First-principles data

Q: What does DFT-HSE06 give for orthorhombic MoPt2 (Immm) (+0.8% equibiaxial strain in (100))?
A: The lowest optical phonon at the zone centre (negative if imaginary) is 109.3 cm⁻¹.

Q: What does PBEsol+DMFT give for tetragonal BaRh2GaAs (I4mm)?
A: The largest lasting moment of a d shell in the paramagnet is 0.032 μB, the largest instantaneous moment of a d shell is 1.173 μB and the mass enhancement of the quasiparticles is 1.068.

Q: What does r²SCAN+SOC give for tetragonal Gd3ZrO (P-4m2) (-1.5% [001] uniaxial strain)?
A: The magnetic moment is 0.00 μB per atom.

Task: estimate the MACE-MPA-0 (machine-learned potential) result for SrCuSb (P-6m2).
Answer: shear modulus (Hill average) 29.74 GPa, Young's modulus (Hill average) 71.97 GPa, elastic constant C11 106.3 GPa, elastic constant C12 35.96 GPa, elastic constant C13 13.92 GPa and elastic constant C33 57.11 GPa
Experiment gives SrCuSb (P63/mmc) a shear modulus of 35 GPa (polycrystal, 99% dense, 295 K, sing-around ultrasonics) and a Young's modulus of 85 GPa (polycrystal, 99% dense, 295 K, sing-around ultrasonics).

Task: estimate the DD-PBE0 result for tetragonal BAl4As4Sb (I-4m2) (under +4.5% shear between [100] and [001]).
Answer: calculated band gap 0.86 eV

Q: What does DFT-HSE06 give for tetragonal Cs2TaOBrCl4 (I4mm)?
A: The calculated band gap is 3.50 eV.

Q: What does DFT-r2SCAN give for MgYAuGa (F-43m)?
A: The phonon-limited resistivity at 300 K is 15.6 μΩ cm.

Q: What does DFT-r2SCAN give for hexagonal NbRu3Co2 (P-6m2)?
A: The magnetic moment is 0.70 μB per atom.

Task: estimate the DFT-r2SCAN result for Ag4TeS7 (P1) (remark: doubtful: the cell and its end members may not have kept one structure).
Answer: energy of mixing from AgS2 and AgTe2 in the Cc structure -34.22 meV/atom

Q: What does DFT-r2SCAN give for Na3AuS2 (R-3c)?
A: The lowest optical phonon at the zone centre (negative if imaginary) is 57.81 cm⁻¹, the mean electronic relative permittivity is 3.995, the long-wavelength refractive index (mean over directions) is 1.999 and the birefringence (extraordinary less ordinary index) is 0.392.

Q: What does DFT-HSE06 give for rhombohedral MgIn4GaO8 (R3m)?
A: The volume is 12.9 Å³ per atom.

Q: What does r²SCAN+rVV10 give for CaCd2PdPt (Cmcm) (on the lattice of CaMg2PdPt)?
A: The density of states within about 0.2 eV of the Fermi level is 0.331 states/eV per atom.

Task: estimate the DFT-HSE06 result for Zr2AgAl (I4/mmm).
Answer: density of states within about 0.2 eV of the Fermi level 0.657 states/eV per atom and mean Fermi velocity 4.636 10⁵ m/s

Q: What does DFT-r2SCAN give for monoclinic Zr2P2O (C2/m) (-3% (100) biaxial strain, out-of-plane dimension fixed) (remark: without LO-TO splitting)?
A: The highest zone-center phonon is 623 cm⁻¹.

Q: What does DFT (LDA) give for Rb2CaMgF6 (Fm-3m) (at 1.5 GPa)?
A: The lowest optical phonon at the zone centre (negative if imaginary) is 64.56 cm⁻¹.

Q: What does EAM (force field) give for tetragonal AgCu5 (P4/mmm) (at a pressure of 10 GPa)?
A: The lowest optical phonon at the zone centre (negative if imaginary) is 90.46 cm⁻¹.